Calculated properties

Al4Co4Ir2NiPtTi4 in I-42m, -2% uniaxial strain along [001] by PBEsol -> computed E_g 0.00 eV
C16H22O8 in P-1, at 2 GPa by GAM -> computed E_g 2.62 eV
BiKSTe in R3m, R3m order with 50% unlike pairs by mBJ -> computed E_g 1.84 eV
Br2CTe4 in Pna2_1 by r²SCAN0 -> computed E_g 2.13 eV
KInS in Cmcm by B3LYP -> computed E_g 1.20 eV
F6InPd in P-1, +1.2% uniaxial strain along [100] by PBEsol+DMFT -> computed E_g 1.42 eV
Li2O in P42/mnm by LDA -> computed E_g 3.54 eV; vs experimental value: Li2O (Fm-3m): band gap = 8.0 eV (single crystal)
Al2B2Fe2Pd in Cmmm, -2.4% biaxial strain in the (001) plane, other dimensions held by HSE06 -> computed E_g 0.00 eV
BaIn3Mg in I-4m2 by PBEsol -> computed E_g 0.00 eV
Ba2O5W in Pnma by SCAN+rVV10 -> computed E_g 3.26 eV; vs experimental value: band gap = 3.9 eV (powder, UV-vis diffuse reflectance)
Ge2O6PbSr in Fm-3m, +1.5% uniaxial strain along [111] by LDA -> computed E_g 0.00 eV
I3PbTl in Pnma by r2SCAN -> computed E_g 2.69 eV; vs experimental value: I3PbTl (Cmcm): band gap = 2.3 eV
MgLa2CoO6 in R-3, +1.6% uniaxial strain along [0001] by PBEsol+SOC -> computed E_g 0.00 eV
Cl6KNaSr2 in R3, -2.4% biaxial strain in the (10-10) plane by LC-ωPBE -> computed E_g 12.00 eV
Mg2O8Si2Sn in C2/m, on the lattice of Mg2SnGe2O8 by GW (G0W0 from r²SCAN) -> computed E_g 5.68 eV
BiVCl6 in R-3 by PBEsol+SOC -> computed E_g 0.00 eV